First-principles data

crystal	space group	system	functional	remark	result	lab value
monoclinic Se₆Sn₂Zr	#12	nanosheet, 1L	PBE+D3(BJ)	-	formation enthalpy -0.5 eV atom⁻¹	-
Nb4AsP3	C2	-	PBEsol	-	electronic DOS in a window of about ±0.4 eV centered on the Fermi energy 0.256 states/eV per atom; ΔH_mix relative to NbP (I41md) and NbAs (I41md) 10.92 meV/atom	-
trigonal ordered Al₀.₃₇₅In₀.₁₂₅Ga₀.₅As	#156	-	r2SCAN	doubtful: it includes the strain energy of another functional's geometry	formation enthalpy -0.5 eV atom⁻¹	-
monoclinic NbO₄Y	#4	-	PBE	-	closest atom–atom distance 1.888 Å	-
InLiO	P4/mmm	(110) surface, 6.2 Å film	PBE	-	electronic DOS in a window of about ±0.2 eV centered on the Fermi energy 0.184 states/eV per atom	-
orthorhombic GeNiPdSi	#26	-	LDA	-	electronic DOS in a window of about ±0.2 eV centered on the Fermi energy 0.246 states/eV per atom	-
monoclinic ordered AlSe₀.₈₇₅S₀.₁₂₅	#8	Si replacing Al (Si_Al) (site 8 of 8), 1-in-16 replacement	r2SCAN	doubtful: the moment doesn't fit the electron count, so bands are partly filled on this k-mesh	total magnetic moment per cell 0.872 μ_B; maximum spin magnetic moment on a single atom 0.058 μ_B	-
trigonal ordered GaTe₀.₅Se₀.₅	#156	nanosheet, 1L	HSE06@PBE	-	computed E_gap 1.9 eV	GaTe0.5Se0.5 (alloy, monoclinic, C2/m): band gap 1.8 eV (nanostructure, photoluminescence)
CsCl-type CoFe	-	(110) facet, 12.1-Å-thick slab	LDA	-	total magnetic moment per atom 2.2 μB/atom	-
tetragonal B₂CLuNi₂	#139	-	WC	doubtful: the average over energy may be far from the value at the Fermi level itself, and can even change the other way	electronic DOS in a window of about ±0.4 eV centered on the Fermi energy 0.393 states/eV per atom	-
NiO	Fm-3m	(001) surface, 4.1 Å film	LDA+U	not the ground state	electron affinity (EA) 3.4 eV	NiO (Fm-3m): electron affinity 1.8 eV
rhombohedral ordered AlAs₀.₅Sb₀.₅	#160	(112̄0) facet, 8.5-Å-thick slab	PBE	-	mean nearest-neighbour distance 2.522 Å; film thickness (nucleus to nucleus) 7.295 Å; closest atom–atom distance 2.457 Å	-